Calculated properties

compound	symmetry	system	experiment	theory	atomic volume [Å³ per atom]
LuScAl₂O₆ (lutetium scandium aluminum oxide)	P4/mmm	-	-	SevenNet-0 (machine-learned potential)	10
CdHgTe₂ (cadmium mercury telluride)	P4/mmm	+1.5% [001] uniaxial strain	-	DFT-LDA	27
ThOs₂Si₂ (thorium osmium silicide)	I4/mmm	+1.5% [001] uniaxial strain	-	DFT (PBEsol)	17
Ag	R-3m	-	Ag (Fm-3m): volume 17.05 Å³/atom (293 K, diffraction)	DFT (PBEsol)	17